Computed values

crystal & space group & system & method & remark & result & measured \\
\hline
AlI$_{3}$ & C2/m, monoclinic & (0 0 1) slab & r2SCAN & - & E$_{surf}$ 0.03 J m-2 & - \\
Zr2Co2Zn & P4/mbm & (210) surface & r2SCAN & - & E$_{surf}$ 1.89 J m-2 & - \\
Al2SeS2 & Cc & - & r²SCAN+rVV10 & - & D$_{calc}$ 2.93 g cm⁻³; ΔE vs. competing phases 18 meV/atom; cohesion energy 4.42 eV/atom & - \\
Ca$_{2}$Au$_{17}$ & R$\bar{3}$m, rhombohedral & (0001) slab & r2SCAN & - & E$_{surf}$ 0.86 J m-2 & - \\
rhodonite (MnSiO$_{3}$) & P$\bar{1}$, triclinic & - & r²SCAN+U & - & volume 11.7 Å^3/atom & volume = 11.50 Å³/atom (diffraction) \\
rucklidgeite (PbBi2Te4) & R-3m & - & HSE06 & - & calculated lowest direct bandgap 0.94 eV; calculated band gap including spin-orbit coupling 0.10 eV & band gap = 0.23 eV (an indirect gap, at 17 K, by angle-resolved photoemission, on a single crystal) \\
Tl$_{2}$HgSnS$_{4}$ & I$\bar{4}$2m, tetragonal & (1 1 0) slab & r2SCAN & may be polar & E$_{surf}$ 0.56 J m-2 & - \\
NaCaP & P$\bar{6}$2m, hexagonal & - & r2SCAN & - & net spin moment 0.00 μB/atom & - \\
MnFe2Sn3 & Cmmm & (010) surface & r2SCAN & - & electron work function 4.36 eV & - \\
NaSrBr$_{3}$ & R$\bar{3}$, rhombohedral & (0001) slab & r2SCAN & - & valence band maximum below the vacuum level 8.08 eV & - \\
AlN & - & - & the RPA on a second structure type (on r²SCAN's orbitals) & - & random phase approximation (RPA) energy difference, rocksalt (RS) minus this structure 149 meV/atom & - \\
Ba3P6O6N8 & P-3 & - & r2SCAN & - & net spin moment 0.00 μB/atom & - \\